Compound & Space group & Case & Theory & Remark & Computed band gap E_g [eV] & expt. \\
\hline
In2CH2 & I-4m2 & on the lattice of Y2CH2 & SCAN & - & 0.96 & - \\
Pb4SSe2Te & C2/m & +2% uniaxial strain parallel to [010] & GW (G0W0 from PBE) & doubtful: the step to a band edge, which was taken from another method's bands, may not hold here & 0.56 & - \\
Ti2Nb3Mo3 & Pmm2 & +1.2% biaxial strain in the (010) plane & DFT (PBE) & - & 0.00 & - \\
TaYTe4 & P-6m2 & pressurized to 1.5 GPa & WC & - & 0.00 & - \\
NbTaP2 & Imm2 & +1% uniaxial strain parallel to [010] & DFT (PBEsol) & - & 0.00 & - \\
2H-silicon carbide & P63mc & (11-20) biaxial strain, ε = -2% & GFN1-xTB (tight binding) & - & 2.70 & unstrained SiC (2H, P63mc): band gap 3.2 eV \\
Ir2Ca2O5 & Pbam & - & hybrid DFT (HSE06) & - & 0.00 & - \\
GaTe (gallium telluride) & - & 2D form & HSE06@PBE & - & 2.13 & - \\
InBN2 & P-6m2 & using the GaBN2 cell parameters & rSCAN & - & 0.00 & - \\
zinc blende gallium nitride & F-43m & - & PBEsol+D3(BJ) & - & 1.64 & band gap 3.23 eV (zincblende, 298 K) \\
GeSiN2O & P21 & (100) biaxial strain, ε = +3% & HSE06@PBE & - & 4.68 & - \\
SnHfPb2O6 & P4mm & - & rSCAN & - & 2.85 & - \\
WMoSe4 & P-6m2 & +1.5% biaxial strain in the (0001) plane & GFN1-xTB (tight binding) & - & 0.85 & Mo0.5W0.5Se2 (monolayer, P63/mmc): optical gap 1.65 eV (monolayer, 12 K, photoluminescence) \\
NbTiGe2 & Cmmm & applied [010]–[001] shear of +3.6% & DFT (PBEsol) & - & 0.00 & - \\
Ru4Ge3Si & R3 & (0001) biaxial strain, ε = -0.5% & DFT (PBE) & doubtful: the gap is so narrow that the bands may be crossed or inverted & 0.13 & - \\
ZrGeO4 (zirconium germanate) & I-4m2 & pressurized to 6 GPa & PBE0 & - & 5.80 & - \\
Re7Cr3 & P3m1 & - & DFT (r2SCAN) & - & 0.00 & - \\
PtPdHf2GeSi & Pmm2 & - & GW (G0W0 from PBE) & - & 1.02 & - \\
cubic cadmium telluride & - & - & PBE0 & - & 1.94 & band gap 1.49 eV (300 K) \\
L10 CuNi & - & +1% uniaxial strain parallel to [110] & optB88-vdW & - & 0.00 & - \\
PbZrSrBaO6 & Pmm2 & using the BaSrTiPbO6 cell parameters & HSE03 & - & 3.26 & - \\
tetragonal platinum(II) sulfide & - & (001) biaxial strain, ε = +1.5% & PBE0@PBE & - & 2.39 & unstrained PtS (P42/mmc): optical gap 0.8 eV (298 K) \\
AlInP2 & P-4m2 & -0.5% uniaxial strain parallel to [110] & GW (G0W0 from PBE) & - & 2.22 & In0.5Al0.5P (zincblende random alloy, F-43m): smallest direct gap 2.6 eV (film, low-temperature optical absorption) \\
ZrC (zirconium carbide) & F-43m & using the SnC cell parameters & DFT (LDA) & - & 0.39 & - \\
TaSe2 (tantalum diselenide) & - & 2D form & DFT (PBEsol) & - & 0.00 & - \\
MgZnO2 & I-42d & +1% biaxial strain in the (100) plane & GW (G0W0 from PBE) & - & 3.80 & MgZnO2 (alloy, P63mc): band gap 4.5 eV (film) \\
InGaPAs & P3m1 & -1% uniaxial strain along [0001] & HSE06@PBE & - & 0.86 & - \\
Ti2NbTaSi4 & Pmmm & -1.6% biaxial strain in the (010) plane & DFT (PBE) & - & 0.00 & - \\
FeHfSr2O6 & Fm-3m & FM ordering & DFT (PBE) & - & 0.00 & - \\
V2TaMoP4 & P-6m2 & -3% biaxial strain in the (0001) plane & SCAN & - & 0.00 & - \\
Ta2O5 (tantalum pentoxide) & Pmm2 & - & HSE06@PBE & - & 3.88 & Ta2O5 (phase not stated): band gap 4.0 eV (n-type) \\
Fe2PtNi & P2/m & +1.5% uniaxial strain along [010] & DFT (PBE) & - & 0.00 & - \\